First-principles data

## HfZr₂CN₂ (P-3m1)
DFT-r2SCAN results
mean density of states in a window of roughly ±0.4 eV centred on EF: 0.277 states/eV per atom

## H2Cd2O2BrCl (P3m1), Te substituting for Br, 1 in 4
DFT-PBE results
calculated width of the largest electronic gap close to EF: 0.456 eV
calculated E_LUMO − E_HOMO: 0.000 eV

## CdI2-type hafnium disulfide, 2D form, 1 ML
optB88-vdW results
valence band maximum below the vacuum level: 6.77 eV

## rocksalt barium sulfide
DFT-PBE results
a-axis length: 6.426 Å
measured: a = 6.37 Å (rocksalt, 298 K)

## Sb2SeTe2 (R3m), sheet, 1 layer
optB88-vdW results
remark: doubtful
CBM depth below vacuum: 4.32 eV

## CdMgZn₂S₂Se₂ (P2)
DFT-r2SCAN results
remark: doubtful: it includes the strain energy of another functional's geometry
energy relative to the composition-weighted average of CdZn₃S₂Se₂ and CdMg₃S₂Se₂ in their Cmm2 forms: 6.235 meV per atom

## MnPtAs (F-43m)
DFT-PBEsol results
atomic volume: 17.3 A^3/atom

## aluminum antimonide (AlSb), (110) surface plane, 13.1 Å thick film
DFT-PBEsol results
calculated smallest valence-to-conduction band gap at the same k-point: 1.158 eV
measured: bulk AlSb (F-43m): smallest direct gap 2.39 eV (extrapolated to 0 K)

## (010) orthorhombic barium chloride surface, 7.0 Å thick film
DFT-PBEsol results
valence band maximum below the vacuum level: 7.06 eV

## TiSiC2 (P63mc), P substituting for C (next to 1 Si and 3 Ti), 1 in 16
PBE0 results
calculated width of the largest electronic gap close to EF: 1.058 eV
calculated E_LUMO − E_HOMO: 0.000 eV

## intermetallic Nb₂W₃Mo₂ (C2/m)
MACE-MPA-0 (machine-learned potential) results
E_f: -0.06 eV/atom

## intermetallic Ca₆AuMg (C2/m)
DFT-PBE results
atomic volume: 34.8 A^3/atom